Simulation summary

Experiment gives NaNbO3 (Pm-3m) a volume of 12.24 Å³/atom (diffraction). Within DFT-LDA, cubic perovskite sodium metaniobate is found to have a volume of 12 Å³/atom.